Simulation summary

With LAK, we obtain for BaHSI (P6_3mc, No. 186) (remark: doubtful) a harmonic mean of the directional hole effective masses of 4.013 m_0. With SevenNet-0 (machine-learned potential), we obtain for ZnSiO3 (zinc metasilicate) (R3c, No. 161) an E_f of -2.0 eV atom⁻¹. Experiment gives ZnSiO3 (orthorhombic, Pbca) a formation enthalpy of -1232 kJ/mol. Calculations on YAg2Ga2 (I4/mmm, No. 139) (cell parameters taken from YAg2Si2) with GGA-PBEsol yield a N(E) within ~0.2 eV of E_F of 0.551 states/eV per atom. Calculations on InScN2 (Pmc2_1, No. 26) with DFT-LDA yield a harmonic mean of the directional hole effective masses of 1.548 m_0. With r²SCAN, we obtain for La2BiAlO6 (I4/m, No. 87) a mean atomic volume of 14 Å3/atom. Calculations on alpha-V2O5 (Pmmn) with r²SCAN+D3(BJ) yield a mean atomic volume of 12 Å3/atom. In the lab, V2O5 (Pmmn) shows a volume of 12.91 Å³/atom (diffraction). With HSE, we obtain for YP (Fm-3m) (remark: without LO-TO splitting) a highest optical phonon frequency at Γ of 238 cm⁻¹. Calculations on LaHfAgN (Cmcm, No. 63) with GGA-PBEsol yield a calculated bandgap energy of 0.0 eV. Calculations on RbKSc2S4 (P-6m2, No. 187) with HSE yield an a-axis lattice constant of 3.835 Å, a unit cell dimension c of 14.87 Å, a ρ_calc of 3.005 g/cm³ and a mean nearest-neighbour distance of 2.765 Å. Calculations on MnCoPt2Ni2 (P2/m, No. 10) with BLYP yield a calculated bandgap energy of 0.0 eV. Calculations on Yb2PdAuSb2 (P-4m2, No. 115) with r²SCAN yield an E_f of -1.0 eV atom⁻¹. With HSE06+D3, we obtain for C2H3P (Cmc2_1, No. 36) (under 1.5 GPa) a mean atomic volume of 12 Å3/atom. Calculations on RhCo2Pt2 (C2/m, No. 12) with GGA-PBEsol yield an E_f of 0.0 eV atom⁻¹. With SOGGA, we obtain for Mg2ZrRu4Ge (P4/mmm, No. 123) a calculated bandgap energy of 0.0 eV. Calculations on C6H9N3S2 (P2_1, No. 4) with DD-RSH-CAM yield a calculated bandgap energy of 4.2 eV. With LAK, we obtain for MnRh2In (P4/mmm, No. 123) ((001) biaxial strain, ε_∥ = +2%, ε_⊥ = 0) a N(E) within ~0.2 eV of E_F of 0.258 states/eV per atom, an avg. Fermi velocity v_F of 6.821 10⁵ m/s, a spin polarisation of the electronic states near the Fermi level of 3.45 % and a highest spin moment of any atom of 4.041 Bohr magnetons. Calculations on WTi2IrO8 (Cmm2) (+0.75% uniaxial strain along [001]) with DFT-LDA yield a calculated bandgap energy of 0.0 eV. With GGA-PBEsol, we obtain for BaCaP (P4/nmm, No. 129) a N(E) within ~0.2 eV of E_F of 1.101 states/eV per atom. With PET-MAD-S 1.6 (machine-learned potential), we obtain for MgLaIrGe2 (I-4m2, No. 119) a mean atomic volume of 20 Å3/atom. Calculations on WCrPt2 (Cmmm, No. 65) with r²SCAN (remark: not the ground state) yield a mean atomic volume of 15 Å3/atom. Calculations on Ca3ScNSb2 (Immm) (+1% uniaxial strain along [010]) with r²SCAN yield a mean atomic volume of 25 Å3/atom. Calculations on MnFe2Pt (I-4m2, No. 119) (cell parameters taken from MoFe2Pt) with HSE yield a N(E) within ~0.2 eV of E_F of 0.423 states/eV per atom, a spin polarisation of the electronic states near the Fermi level of -51.96 % and a highest spin moment of any atom of 3.994 Bohr magnetons. With r²SCAN+rVV10, we obtain for Ni5Mn2Sb (I4/mmm, No. 139) (remark: doubtful: it includes the strain energy of another functional's geometry) an E_f of -0.2 eV atom⁻¹. Calculations on Zr2NiGeSi (C2/m, No. 12) with GGA-PBEsol yield a mean atomic volume of 16 Å3/atom.